We ran DFT (PBEsol) on C2/c ferrous metasilicate clinopyroxene (spins ferromagnetic) and found that its atomic volume is 11.0 Å³/atom. As measured, FeSiO3 (Pbca) has a volume of 10.94 Å³/atom (297 K, diffraction).
We ran SevenNet-l3i5 (machine-learned potential) on PdNiSn2 (space group Pmc21) and found that its atomic volume is 18.5 Å³/atom.
We ran MACE-MPA-0+D3(BJ) (machine-learned potential) on CdZnS2 (space group P3m1) (+4.5% biaxial strain in the (11-20) plane) and found that its atomic volume is 23.4 Å³/atom.
When iron arsenide (FeAs) (space group F-43m) is calculated with optB88-vdW, the atomic volume is 18.1 Å³/atom. Measurements on FeAs (Pnma) find a volume of 13.81 Å³/atom (diffraction).